Simulation summary

| compound | space group | case | theory | remark | result | observed |
|---|---|---|---|---|---|---|
| C₂H₃N | P2₁/c | pressurized to 6 GPa | r²SCAN+D3(BJ)-ATM | - | calculated bandgap 6.2 eV | - |
| Mn₄Pt₂LiCu | C222 | - | GGA-PBEsol | - | mean density of states in a window of roughly ±0.2 eV centred on E_F 0.535 states/eV per atom; spin polarization around the Fermi energy 3.34 %; max. atomic spin moment m_s 3.318 μ_B | - |
| CoPtAl2 | R3 | - | SevenNet-l3i5 (machine-learned potential) | - | modulus of rigidity (Hill average) 57.89 GPa; Young's modulus E in the Hill approximation 156.3 GPa; highest zone-center phonon frequency of the computed cell 372.5 cm-1; energy per atom referenced to the P21 atomic arrangement 8.880 meV atom⁻¹; polycrystalline Poisson's ratio ν (Hill average) 0.350; longitudinal sound velocity v_l (polycrystalline) 5.130 km/s | - |
| gamma-TiCu | - | - | PET-MAD-S 1.6 (machine-learned potential) | - | cell volume per atom 14 Å³ per atom | volume 14.22 Å³/atom (diffraction) |
| Sc6CN2 | C2/m | - | GGA-PBEsol | without LO-TO splitting | top zone-centre optical mode 545 cm-1 | - |
| ZrHf₄Co | P4/mmm | +2.4% axial strain in the [001] direction | LDA | - | mean density of states in a window of roughly ±0.2 eV centred on E_F 1.115 states/eV per atom | - |
| TiW2CrN4 | P-6m2 | - | GGA-PBEsol | doubtful | spin polarization around the Fermi energy 27.18 %; max. atomic spin moment m_s 0.705 μ_B | - |
| Rb3MnO4 | I-42m | - | DD-r²SCANH | - | max. atomic spin moment m_s 1.980 μ_B | - |
| Ti₂MoSeTe₅ | Cm | - | vdW-DF-cx | - | mean density of states in a window of roughly ±0.2 eV centred on E_F 0.899 states/eV per atom | - |
| NdNi4Sn | Cmmm | - | MS-PBEl | doubtful: it includes the strain energy of another functional's geometry | formation energy per atom -0.4 eV/atom | - |
| CeIrSn₃ | I4mm | same cell size and shape as CeIrGe₃ | HISS | - | mean density of states in a window of roughly ±0.2 eV centred on E_F 0.213 states/eV per atom; spin polarization around the Fermi energy -1.80 %; max. atomic spin moment m_s 0.995 μ_B | - |
| dolomite CaMgC₂O₆ | R3̄ | +0.8% axial strain in the [112̄0] direction | GGA-PBEsol | - | lowest optical phonon frequency at Γ (imaginary shown as negative) 148.1 cm-1; mean clamped-ion dielectric constant 2.819; mean long-wavelength refractive index 1.679 | unstrained CaMgC2O6 (dolomite, R-3): refractive index 1.61 (powder, mean index) |